Calculated properties

Q: What does DFT-PBEsol give for a neutral Ag-on-Cs antisite in Cs2LuAgCl6 (space group Fm-3m) (40-atom cell)?
A: The theoretical widest gap in the density of states around E<sub>F</sub> is 3.112 eV and the theoretical E<sub>LUMO</sub> − E<sub>HOMO</sub> is 3.112 eV.

Task: estimate the GW (G₀W₀@r2SCAN) result for BaH<sub>2</sub>I<sub>2</sub>O<sub>7</sub> (space group C2/c, monoclinic).
Answer: theoretical widest gap in the density of states around E<sub>F</sub> 5.724 eV and theoretical E<sub>LUMO</sub> − E<sub>HOMO</sub> 5.724 eV

Task: estimate the HSE12 result for a Mn<sub>Co</sub> center (site 1 of 2) in LiCoSO<sub>4</sub>F (space group P-1, triclinic) (sublattice concentration 1/4).
Answer: theoretical widest gap in the density of states around E<sub>F</sub> 5.667 eV, theoretical E<sub>LUMO</sub> − E<sub>HOMO</sub> 5.667 eV, total magnetic moment per cell 14 μ_B and largest on-site spin moment 4.442 μ_B

Q: What does DFT (r2SCAN) give for a neutral Se vacancy (site 1 of 4) in Cd3ZnSe4 (space group Pm) (32-atom cell)?
A: The theoretical widest gap in the density of states around E<sub>F</sub> is 1.794 eV and the theoretical E<sub>LUMO</sub> − E<sub>HOMO</sub> is 1.794 eV.

Task: estimate the mBEEF result for a Sn<sub>As</sub> center (next to 3 Al and 1 In) in In<sub>2</sub>Al<sub>4</sub>As<sub>3</sub>Sb<sub>3</sub> (space group P1, triclinic) (sublattice concentration 1/6).
Answer: theoretical widest gap in the density of states around E<sub>F</sub> 0.517 eV and theoretical E<sub>LUMO</sub> − E<sub>HOMO</sub> 0.000 eV

Task: estimate the hybrid DFT (HSE06) result for Tl4Br3At (space group Cmmm).
Answer: theoretical widest gap in the density of states around E<sub>F</sub> 2.510 eV and theoretical E<sub>LUMO</sub> − E<sub>HOMO</sub> 2.510 eV

In the lab, undoped O8 Ta2 Zn3 (C2/c) shows a band gap of 4.5 eV (powder, UV-Vis diffuse reflectance).
Q: What does DSH give for boron on the zinc site (site 2 of 2) in O8 Ta2 Zn3 (space group C2/c) (substitution level 1/6)?
A: The theoretical widest gap in the density of states around E<sub>F</sub> is 3.950 eV, the theoretical E<sub>LUMO</sub> − E<sub>HOMO</sub> is 2.180 eV, the total magnetic moment per cell is 1 μ_B and the largest on-site spin moment is 0.403 μ_B.

Task: estimate the hybrid DFT (HSE06) result for a neutral Sn<sub>Ge</sub> center (next to 1 Ge, 1 Si and 2 Sn) in SnGe<sub>5</sub>Si<sub>8</sub> (space group Cm, monoclinic) (calculated in a cell of 28 atoms).
Answer: theoretical widest gap in the density of states around E<sub>F</sub> 0.425 eV and theoretical E<sub>LUMO</sub> − E<sub>HOMO</sub> 0.425 eV

Q: What does DD-r2SCANH give for LuSi<sub>2</sub>NbO<sub>8</sub> (space group I-4, tetragonal)?
A: The theoretical widest gap in the density of states around E<sub>F</sub> is 5.044 eV and the theoretical E<sub>LUMO</sub> − E<sub>HOMO</sub> is 5.044 eV.

Q: What does r2SCAN+rVV10 give for a neutral Sb<sub>Y</sub> center in K<sub>2</sub>YSbTe<sub>4</sub> (space group P2/m, monoclinic) (calculated in a cell of 32 atoms)?
A: The theoretical widest gap in the density of states around E<sub>F</sub> is 1.488 eV and the theoretical E<sub>LUMO</sub> − E<sub>HOMO</sub> is 1.488 eV.

Q: What does OFR2 give for a neutral Sb<sub>Ga</sub> center (site 2 of 4) in Ga<sub>4</sub>AlAsSb<sub>4</sub> (space group Cm, monoclinic) (calculated in a cell of 30 atoms)?
A: The theoretical widest gap in the density of states around E<sub>F</sub> is 0.206 eV.

Q: What does evGW@r2SCAN give for Bi<sub>3</sub>O<sub>4</sub>Br (space group P4/mmm, tetragonal)?
A: The theoretical widest gap in the density of states around E<sub>F</sub> is 1.660 eV and the theoretical E<sub>LUMO</sub> − E<sub>HOMO</sub> is 1.660 eV.